{"compound": "orthorhombic TiNi5Al2", "space_group": "No. 65", "method": "r²SCAN", "atomic volume [Å3/atom]": 11.8}
{"compound": "trigonal YHfN2F", "space_group": "No. 164", "method": "r²SCAN", "atomic volume [Å3/atom]": 12.9}
{"compound": "monoclinic PdHf3O8", "space_group": "No. 3", "method": "r²SCAN", "atomic volume [Å3/atom]": 11.8}
{"compound": "ideal β-cristobalite SiO2", "experiment": "volume 15.04 Å³/atom (diffraction)", "method": "r²SCAN", "atomic volume [Å3/atom]": 16.9}
{"compound": "trigonal Sc2BO", "space_group": "No. 164", "method": "r²SCAN", "atomic volume [Å3/atom]": 12.3}
{"compound": "CoRu7", "space_group": "P-6m2", "method": "r²SCAN", "atomic volume [Å3/atom]": 13.2}
{"compound": "trigonal Ti9C4", "space_group": "No. 157", "method": "r²SCAN", "atomic volume [Å3/atom]": 13.5}
{"compound": "D019 Ni3In", "method": "PBEsol", "atomic volume [Å3/atom]": 12.5}
{"compound": "hexagonal LuBO3", "space_group": "No. 176", "experiment": "LuBO3 (R-3c): volume 11.31 Å³/atom (diffraction)", "method": "r²SCAN", "atomic volume [Å3/atom]": 10.2}
{"compound": "cubic MnSc3N4", "space_group": "No. 221", "method": "r²SCAN", "atomic volume [Å3/atom]": 10.9}
{"compound": "monoclinic Y3Pa4C10", "space_group": "No. 12", "method": "r²SCAN", "atomic volume [Å3/atom]": 15.1}
{"compound": "rhombohedral Co3Si6H", "space_group": "No. 166", "method": "r²SCAN", "atomic volume [Å3/atom]": 12.9}
{"compound": "trigonal Cu2Mg7S8", "space_group": "No. 164", "method": "PBEsol", "atomic volume [Å3/atom]": 16.8}
{"compound": "hexagonal ZrSb", "space_group": "No. 194", "method": "r²SCAN", "atomic volume [Å3/atom]": 25.6}
{"compound": "V2SiO4", "space_group": "Pmma", "method": "r²SCAN", "atomic volume [Å3/atom]": 10.0}
{"compound": "triclinic Na4AlSi7ON11", "space_group": "No. 1", "method": "r²SCAN", "atomic volume [Å3/atom]": 10.7}
{"compound": "L12 VCo3", "experiment": "VCo3 (P6/mmm): volume 11.21 Å³/atom (diffraction)", "method": "r²SCAN", "atomic volume [Å3/atom]": 10.8}
{"compound": "orthorhombic PrNi4Ga", "space_group": "No. 65", "method": "r²SCAN", "atomic volume [Å3/atom]": 14.4}
{"compound": "orthorhombic NdPtAl2", "space_group": "No. 63", "method": "r²SCAN", "atomic volume [Å3/atom]": 20.4}
{"compound": "tetragonal Ta8ZnAl", "space_group": "No. 123", "method": "r²SCAN", "atomic volume [Å3/atom]": 17.3}
{"compound": "tetragonal NaLiSrSiO4", "space_group": "No. 82", "method": "r²SCAN", "atomic volume [Å3/atom]": 11.9}
{"compound": "rhombohedral ZrNb2AlC2", "space_group": "No. 166", "method": "r²SCAN", "atomic volume [Å3/atom]": 14.1}
{"compound": "trigonal K2BaCaNb2O8", "space_group": "No. 164", "method": "r²SCAN", "atomic volume [Å3/atom]": 17.2}
{"compound": "tetragonal BaLaFe2O5", "space_group": "No. 123", "method": "r²SCAN", "atomic volume [Å3/atom]": 13.4}
{"compound": "tetragonal Li2SrHfO4", "space_group": "No. 121", "method": "r²SCAN", "atomic volume [Å3/atom]": 12.6}
{"compound": "CsMgNbO4", "space_group": "F-43m", "method": "r²SCAN", "atomic volume [Å3/atom]": 23.3}
{"compound": "rhombohedral PdAlO2", "space_group": "No. 166", "method": "r²SCAN", "atomic volume [Å3/atom]": 10.4}
{"compound": "HfWB3", "space_group": "Cmcm", "method": "r²SCAN", "atomic volume [Å3/atom]": 10.0}
{"compound": "tetragonal K2Fe2SiO6", "space_group": "No. 78", "method": "r2SCAN+U", "atomic volume [Å3/atom]": 16.4}
{"compound": "orthorhombic La2ZrO5", "space_group": "No. 62", "method": "r²SCAN", "atomic volume [Å3/atom]": 15.7}
{"compound": "tetragonal ScZr5Al2", "space_group": "No. 123", "method": "r²SCAN", "atomic volume [Å3/atom]": 21.0}
{"compound": "Pd3P", "space_group": "Pnma", "experiment": "volume 14.35 Å³/atom (diffraction)", "method": "r²SCAN", "atomic volume [Å3/atom]": 14.7}